DFT results

zinc-blende HgSe by MACE-MPA-0+D3(BJ) (machine-learned potential) -> mean atomic volume 29.7 Å^3/atom [expt.: volume 28.15 Å³/atom (diffraction)]
B2 TiRu (space group Pm-3m) by DFT (PBE) -> mean atomic volume 14.6 Å^3/atom [expt.: volume 14.42 Å³/atom (diffraction)]
anatase TiO₂ by DFT-LDA -> mean atomic volume 11.1 Å^3/atom [expt.: volume 11.37 Å³/atom (298 K, diffraction)]
Rb₂PtC₂ (space group P3̄m1) by DFT (PBE) -> mean atomic volume 27.2 Å^3/atom [expt.: volume 26.08 Å³/atom (diffraction)]